{"compound": "Li4CdN2", "space_group": "C2/m", "method": "PBE0-1/3", "photon energy at which the absorption coefficient reaches 10 μm⁻¹ [eV]": 4.060, "spectral reflectance at 589 nm [%]": 15.98, "refractive index at a wavelength of 589 nm": 2.332, "extinction coefficient at 589 nm": 0.000, "refractive index at a wavelength of 193 nm": 1.719, "extinction coefficient at 193 nm": 1.389}
{"compound": "SiH4", "space_group": "C2/c", "system": "pressure: 8 GPa", "method": "r²SCAN0", "photon energy at which the absorption coefficient reaches 10 μm⁻¹ [eV]": 8.045, "spectral reflectance at 589 nm [%]": 8.647, "refractive index at a wavelength of 589 nm": 1.833, "extinction coefficient at 589 nm": 0.000, "refractive index at a wavelength of 193 nm": 2.172, "extinction coefficient at 193 nm": 0.000}
{"compound": "Ca3NiMnO6", "space_group": "R-3c", "system": "biaxially strained by -3.6% in the (11-20) plane", "method": "PBEsol", "remark": "not the ground state", "photon energy at which the absorption coefficient reaches 10 μm⁻¹ [eV]": 2.959, "extinction coefficient at 589 nm": 0.196, "refractive index at a wavelength of 193 nm": 2.061, "extinction coefficient at 193 nm": 1.050}
{"compound": "Bi2TeO6", "space_group": "Cmce", "method": "r²SCAN+rVV10", "photon energy at which the absorption coefficient reaches 10 μm⁻¹ [eV]": 3.370, "spectral reflectance at 589 nm [%]": 17.54, "refractive index at a wavelength of 589 nm": 2.442, "extinction coefficient at 589 nm": 0.001, "refractive index at a wavelength of 193 nm": 2.383, "extinction coefficient at 193 nm": 1.354}
{"compound": "PdTeO3", "space_group": "P21/m", "system": "+2% biaxial strain in the (001) plane", "method": "r²SCAN+rVV10", "photon energy at which the absorption coefficient reaches 10 μm⁻¹ [eV]": 2.164, "spectral reflectance at 589 nm [%]": 24.51, "refractive index at a wavelength of 589 nm": 2.895, "extinction coefficient at 589 nm": 0.410, "refractive index at a wavelength of 193 nm": 1.865, "extinction coefficient at 193 nm": 1.329}
{"compound": "Ba3SnF2", "space_group": "Cmcm", "system": "pressure: 1 GPa", "method": "evGW0@r²SCAN", "photon energy at which the absorption coefficient reaches 10 μm⁻¹ [eV]": 1.620, "spectral reflectance at 589 nm [%]": 39.45, "refractive index at a wavelength of 589 nm": 3.339, "extinction coefficient at 589 nm": 1.797, "refractive index at a wavelength of 193 nm": 0.777, "extinction coefficient at 193 nm": 1.077}
{"compound": "SO2", "space_group": "Aea2", "system": "+1.6% uniaxial strain along [100]", "experiment": "SO2 (Aea2): refractive index = 1.48 (film, at 670 nm, 85 K, two-angle laser interferometry)", "method": "TASK", "photon energy at which the absorption coefficient reaches 10 μm⁻¹ [eV]": 4.286, "spectral reflectance at 589 nm [%]": 4.913, "refractive index at a wavelength of 589 nm": 1.570, "extinction coefficient at 589 nm": 0.000, "refractive index at a wavelength of 193 nm": 0.653, "extinction coefficient at 193 nm": 1.204}
{"compound": "2H-WTe2", "system": "pressure: 1 GPa", "method": "LDA", "photon energy at which the absorption coefficient reaches 10 μm⁻¹ [eV]": 1.384, "spectral reflectance at 589 nm [%]": 47.38, "refractive index at a wavelength of 589 nm": 4.838, "extinction coefficient at 589 nm": 1.641, "refractive index at a wavelength of 193 nm": 1.601, "extinction coefficient at 193 nm": 2.076}
{"compound": "B-type Y2O3", "experiment": "refractive index = 1.97 (B, at 589 nm)", "method": "DD-RSH-CAM", "photon energy at which the absorption coefficient reaches 10 μm⁻¹ [eV]": 7.714, "spectral reflectance at 589 nm [%]": 9.295, "refractive index at a wavelength of 589 nm": 1.877, "extinction coefficient at 589 nm": 0.000, "refractive index at a wavelength of 193 nm": 2.153, "extinction coefficient at 193 nm": 0.000}
{"compound": "Bi2Ge2S7", "space_group": "C2/m", "method": "r²SCAN", "photon energy at which the absorption coefficient reaches 10 μm⁻¹ [eV]": 1.605, "spectral reflectance at 589 nm [%]": 34.20, "refractive index at a wavelength of 589 nm": 3.634, "extinction coefficient at 589 nm": 0.786, "refractive index at a wavelength of 193 nm": 1.663, "extinction coefficient at 193 nm": 1.524}
{"compound": "Fr4CuBr3", "space_group": "Cmmm", "method": "HSE06", "photon energy at which the absorption coefficient reaches 10 μm⁻¹ [eV]": 2.826, "spectral reflectance at 589 nm [%]": 9.359, "refractive index at a wavelength of 589 nm": 1.882, "extinction coefficient at 589 nm": 0.000, "refractive index at a wavelength of 193 nm": 1.633, "extinction coefficient at 193 nm": 0.292}
{"compound": "Pb3Be3S2Se4", "space_group": "Cm", "system": "+1.5% axial strain along [010] at fixed cross-section", "method": "r²SCAN", "photon energy at which the absorption coefficient reaches 10 μm⁻¹ [eV]": 2.426, "spectral reflectance at 589 nm [%]": 28.63, "refractive index at a wavelength of 589 nm": 3.280, "extinction coefficient at 589 nm": 0.254, "refractive index at a wavelength of 193 nm": 1.770, "extinction coefficient at 193 nm": 1.912}
{"compound": "Ca2SnGeO6", "space_group": "I4/m", "method": "evGW@r²SCAN", "photon energy at which the absorption coefficient reaches 10 μm⁻¹ [eV]": 6.024, "spectral reflectance at 589 nm [%]": 8.724, "refractive index at a wavelength of 589 nm": 1.838, "extinction coefficient at 589 nm": 0.000, "refractive index at a wavelength of 193 nm": 2.131, "extinction coefficient at 193 nm": 0.217}
{"compound": "Cu2InAlSSe3", "space_group": "P1", "method": "r²SCAN", "photon energy at which the absorption coefficient reaches 10 μm⁻¹ [eV]": 2.003, "spectral reflectance at 589 nm [%]": 30.25, "refractive index at a wavelength of 589 nm": 3.301, "extinction coefficient at 589 nm": 0.655, "refractive index at a wavelength of 193 nm": 2.465, "extinction coefficient at 193 nm": 1.739}
{"compound": "BeAg2SnTe3S", "space_group": "P1", "method": "r²SCAN", "photon energy at which the absorption coefficient reaches 10 μm⁻¹ [eV]": 1.482, "spectral reflectance at 589 nm [%]": 24.83, "refractive index at a wavelength of 589 nm": 2.597, "extinction coefficient at 589 nm": 0.938, "refractive index at a wavelength of 193 nm": 1.658, "extinction coefficient at 193 nm": 1.948}
{"compound": "GeSe2", "space_group": "P41212", "system": "+4.5% shear deformation between [100] and [001]", "experiment": "unstrained GeSe2 (phase not stated): refractive index = 3.32 (at 589 nm, greatest principal value)", "method": "r²SCAN", "photon energy at which the absorption coefficient reaches 10 μm⁻¹ [eV]": 2.096, "spectral reflectance at 589 nm [%]": 34.26, "refractive index at a wavelength of 589 nm": 3.754, "extinction coefficient at 589 nm": 0.491, "refractive index at a wavelength of 193 nm": 2.002, "extinction coefficient at 193 nm": 1.794}